α-Si3N4 [P31c], -0.8% biaxial strain in the (0001) plane / PBEsol / lattice constant a: 7.709 Å / lattice constant c: 5.660 Å / density: 3.199 g/cm³ / mean distance to the nearest neighbour: 1.726 Å / shortest distance from Si to its first shell of neighbours: 1.722 Å / longest distance from Si to its first shell of neighbours: 1.749 Å; vs experiment: unstrained Si3N4 (α, P31c): a = 7.766 Å, density 3.18 g/cm³ (ceramic, sintered)
NiAs-type MoN [P63/mmc], -0.75% uniaxial strain along [1-100] / PW91 / density of states within about 0.2 eV of the Fermi level: 0.465 states/eV per atom / mean Fermi velocity: 6.962 10⁵ m/s
GaInLu2O6 [P-6m2, #187] / PBEsol / hole mass (harmonic mean over directions): 1.118 m_e / shear modulus (Hill average): 68.57 GPa / Young's modulus (Hill average): 181.8 GPa / elastic constant C11: 265.6 GPa / elastic constant C12: 140.4 GPa / elastic constant C13: 130.7 GPa
ordered Zr0.5Ti0.5O2 [I-4m2, #119], -1% biaxial strain in the (001) plane / r2SCAN / computed smallest direct gap: 3.001 eV; vs experiment: unstrained Zr0.5Ti0.5O2 (alloy, Pbcn): band gap 3.65 eV (diffuse reflectance at room temperature)
Li4GeCO6 [C2], at 16 GPa / mBJ / electron effective mass: 2.07 electron masses
Co3Rh [Pm-3m, #221] / PBE / elastic constant C12: 163.8 GPa / elastic constant C44: 137.6 GPa / largest spin moment on one atom: 1.758 μB / Poisson's ratio (Hill average): 0.296 / longitudinal speed of sound in a polycrystal: 5.757 km/s / transverse speed of sound in a polycrystal: 3.096 km/s
NbS7SeTa3 [P3m1, #156], +3% biaxial strain in the (0001) plane, other dimensions held / r2SCAN+SOC (remark: doubtful) / density of states within about 0.4 eV of the Fermi level: 0.640 states/eV per atom
CoSi [P63/mmc, #194] / rSCAN / formation energy: 0.26 eV per atom; vs experiment: CoSi (FeSi type, P213): formation enthalpy -24 kcal/mol, or -0.52 eV/atom
AsCd2InO2 [I4/mmm, #139] / PBE (remark: doubtful: it includes the strain energy of another functional's geometry) / formation energy: -0.54 eV per atom
YSc4N5 [R-3m] / PET-MAD-S 1.6 (machine-learned potential) / shear modulus (Hill average): 154.0 GPa / Young's modulus (Hill average): 360.1 GPa / elastic constant C11: 381.0 GPa / elastic constant C12: 81.60 GPa / elastic constant C13: 76.58 GPa / elastic constant C33: 401.4 GPa
Fe2Ni [Fm-3m] / PBEsol / formation energy: 0.56 eV per atom
Na2TaNbO6 [Pmm2], at 3 GPa / HSE06@PBE / computed smallest direct gap: 4.070 eV
Nd3Cr11B4 [Cmmm] / PBE / volume: 13.6 Å³ per atom
ordered Si0.5Ge0.5 [Cm, #8] / GFN1-xTB (tight binding) / volume: 23.1 Å³ per atom
Al2SeS, sheet, +3% biaxial strain in its plane / revPBE / electron effective mass: 0.47 electron masses
GePbSi6 [P3m1, #156] / PET-MAD-S 1.6 (machine-learned potential) / bulk modulus: 72 GPa
I6PbRb2Sn [P4/mmm, #123] / PET-MAD-S 1.6 (machine-learned potential) / shear modulus (Hill average): 6.96 GPa / Young's modulus (Hill average): 18.27 GPa / elastic constant C11: 25.34 GPa / elastic constant C12: 18.30 GPa / elastic constant C13: 5.32 GPa / elastic constant C33: 38.47 GPa
CoFe4Mn3 [C2/m, #12] / PBE / density of states within about 0.2 eV of the Fermi level: 0.973 states/eV per atom / spin polarisation near the Fermi level: 49.54 % / largest spin moment on one atom: 2.362 μB
MnO2 [P42nm, #102], +1.5% biaxial strain in the (001) plane / r2SCAN / volume: 9.4 Å³ per atom; vs experiment: unstrained MnO2 (P42/mnm): volume 9.21 Å³/atom (diffraction)
CdHgS2 [R3m] / PBE+D3(BJ) (remark: doubtful: the gap is so narrow that the bands may be crossed or inverted) / computed smallest direct gap: 0.133 eV
Fe [Im-3m, #229], started as Fmmm / PBEsol / volume: 11.0 Å³ per atom; vs experiment: volume 11.78 Å³/atom (diffraction)
Ge2N8PbSi3 [Pm, #6] / MACE-MPA-0 (machine-learned potential) / formation energy: -0.34 eV per atom
wurtzite GaP [P63mc, #186], +1% biaxial strain in the (0001) plane / HSE06@PBE / computed band gap: 1.85 eV; vs experiment: GaP (P63mc): band gap 2.19 eV (nanostructure, film, 10 K, photoluminescence excitation)
cubic O3SrTi, +2.4% uniaxial strain along [110] / rigid-ion Morse (force field) / volume: 12.2 Å³ per atom; vs experiment: unstrained O3SrTi (Pm-3m): volume 11.91 Å³/atom (diffraction)